ordered Ge0.375Si0.625 in Amm2, #38, -1.6% [010] uniaxial strain | Tersoff (force field) (remark: without LO-TO splitting) | maximum zone-center phonon frequency (no LO-TO splitting): 509 1/cm
Ba2ZrTiO6 in I4/mmm, #139, fixed Pb2ZrTiO6 cell | DFT (PBEsol) (remark: without LO-TO splitting) | maximum zone-center phonon frequency (no LO-TO splitting): 807 1/cm
niobium ditelluride (NbTe2), ultrathin sheet | CHGNet 0.3.0 (machine-learned potential) (remark: without LO-TO splitting) | maximum zone-center phonon frequency (no LO-TO splitting): 186 1/cm
ordered Si0.5Ge0.5 in P6_3/mmc, #194 | DFT-LDA (remark: without LO-TO splitting) | maximum zone-center phonon frequency (no LO-TO splitting): 475 1/cm [observed: Si0.5Ge0.5 (diamond-type random alloy, Fd-3m): highest zone-centre phonon = 490 cm⁻¹ (film, 300 K, Raman scattering)]
Mn2HfTiO6 in R3, #146 | SevenNet-l3i5 (machine-learned potential) (remark: without LO-TO splitting) | maximum zone-center phonon frequency (no LO-TO splitting): 640 1/cm
spinel Y2CdS4, under 1.5 GPa pressure | r²SCAN+D3(BJ)-ATM (remark: without LO-TO splitting) | maximum zone-center phonon frequency (no LO-TO splitting): 351 1/cm
Cu3Au-type Pt3In | DFT (PBE) (remark: without LO-TO splitting) | maximum zone-center phonon frequency (no LO-TO splitting): 177 1/cm
NaAuCl2 in P3m1, #156 | MACE-MPA-0 (machine-learned potential) (remark: without LO-TO splitting) | maximum zone-center phonon frequency (no LO-TO splitting): 229 1/cm
Ti2AgIn in P4mm, #99, +2% [100] uniaxial strain | DFT-LDA (remark: without LO-TO splitting) | maximum zone-center phonon frequency (no LO-TO splitting): 274 1/cm
rocksalt rubidium hydride in Fm-3m, #225, under biaxial strain of +1.5% in the (001) plane | PET-MAD-S 1.6 (machine-learned potential) (remark: without LO-TO splitting) | maximum zone-center phonon frequency (no LO-TO splitting): 456 1/cm
TlAlSSe in R3m, #160, fixed TlGaSSe cell | SevenNet-l3i5 (machine-learned potential) (remark: without LO-TO splitting) | maximum zone-center phonon frequency (no LO-TO splitting): 299 1/cm
ordered Hf0.75Zr0.25O2 in Pmm2, #25, under 6 GPa pressure | DFT (PBEsol) (remark: without LO-TO splitting) | maximum zone-center phonon frequency (no LO-TO splitting): 698 1/cm
ordered Hg0.2Zn0.8S in R3m, #160 | PET-MAD-S 1.6 (machine-learned potential) (remark: without LO-TO splitting) | maximum zone-center phonon frequency (no LO-TO splitting): 335 1/cm
CsCl-type LuHg in Pm-3m, #221 | MACE-MPA-0 (machine-learned potential) (remark: without LO-TO splitting) | maximum zone-center phonon frequency (no LO-TO splitting): 61 1/cm
cubic Laves phase SrIr2 | DFT (PBE) (remark: without LO-TO splitting) | maximum zone-center phonon frequency (no LO-TO splitting): 182 1/cm
B2NP in R3m, #160, under biaxial strain of +1% in the (0001) plane | DFT-LDA (remark: without LO-TO splitting) | maximum zone-center phonon frequency (no LO-TO splitting): 1002 1/cm
InCu3O2 in Pmma, #51 | DFT (PBE) (remark: without LO-TO splitting) | maximum zone-center phonon frequency (no LO-TO splitting): 582 1/cm
LaYGa2O6 in P-3m1, #164 | DFT (PBE) (remark: without LO-TO splitting) | maximum zone-center phonon frequency (no LO-TO splitting): 699 1/cm
ThOs2B2 in Fddd, #70 | r2SCAN meta-GGA (remark: without LO-TO splitting) | maximum zone-center phonon frequency (no LO-TO splitting): 804 1/cm
B4P2AsSb in Pmm2, #25, +2% [001] uniaxial strain | DFT-LDA (remark: without LO-TO splitting) | maximum zone-center phonon frequency (no LO-TO splitting): 738 1/cm
ordered Sc0.75Ga0.25N in Cmmm, #65 | PET-MAD-S 1.6+D3(BJ) (machine-learned potential) (remark: without LO-TO splitting) | maximum zone-center phonon frequency (no LO-TO splitting): 686 1/cm
InGa2P2Sb in I-4m2, #119 | r2SCAN meta-GGA (remark: without LO-TO splitting) | maximum zone-center phonon frequency (no LO-TO splitting): 338 1/cm
Hf3Ta5N8 in Pmm2 | PET-OMat-S (machine-learned potential) (remark: without LO-TO splitting) | maximum zone-center phonon frequency (no LO-TO splitting): 655 1/cm
Ba3Ti2SnO9 in P4/mmm, #123 | MACE-MPA-0 (machine-learned potential) (remark: without LO-TO splitting) | maximum zone-center phonon frequency (no LO-TO splitting): 653 1/cm